Computed values

At the r2SCAN meta-GGA level, NaLa12Sn2VO24 (P1) shows an E_form of -3.3 eV atom⁻¹.

Experiment gives Co2MnGe (Fm-3m) a formation enthalpy of -126.4 kJ/mol (powder, 298 K, high-temperature direct synthesis calorimetry). According to r2SCAN meta-GGA, Co2MnGe (Cmcm) (no spin) has an E_form of 0.3 eV atom⁻¹.

At the r2SCAN meta-GGA level, ScIn2GaO6 (R3) shows an E_form of -2.4 eV atom⁻¹.

According to r²SCAN+rVV10, Ca6Ga2As2Se5 (P63/mmc) has an E_form of -1.8 eV atom⁻¹.

Experiment gives PbF2 (Fm-3m) a formation enthalpy of -676.13 kJ/mol, or -2.3359 eV/atom (beta). According to r²SCAN+rVV10, lead(II) fluoride (Fm-3m) has an E_form of -2.6 eV atom⁻¹.

At the r2SCAN meta-GGA level, FeCoNiGa (F-43m) shows an E_form of -0.3 eV atom⁻¹.

In experiments on La2W2O9 (P-1), the formation enthalpy is -3707 kJ/mol, or -2.955 eV/atom. According to r2SCAN meta-GGA, La2W2O9 (P21/c) has an E_form of -3.0 eV atom⁻¹.

According to r2SCAN meta-GGA, Ba4IrO7 (P-1) has an E_form of -2.3 eV atom⁻¹.

At the r²SCAN+rVV10 level, Hg3Cd4O6(OH)Cl (C2/m) shows an E_form of -1.0 eV atom⁻¹.

According to r²SCAN+rVV10, CsHf12RhZn3Bi4 (Amm2) has an E_form of -0.3 eV atom⁻¹.

According to r2SCAN meta-GGA, Zr3NiCu4 (P4/mmm) has an E_form of -0.2 eV atom⁻¹.

At the r2SCAN meta-GGA level, magnesium scandium selenide (Imma) shows an E_form of -1.8 eV atom⁻¹.

At the r2SCAN meta-GGA level, K8Na3GaAl4F24 (Pm-3m) shows an E_form of -3.4 eV atom⁻¹.

According to rev-vdW-DF2, Ac4O3I4 (Pmm2) has an E_form of -2.5 eV atom⁻¹.

At the r2SCAN meta-GGA level, Hf11Ge2N10 (R-3m) shows an E_form of -1.7 eV atom⁻¹.

At the r2SCAN meta-GGA level, Ti4TaC3N2 (I4/mmm) shows an E_form of -1.3 eV atom⁻¹.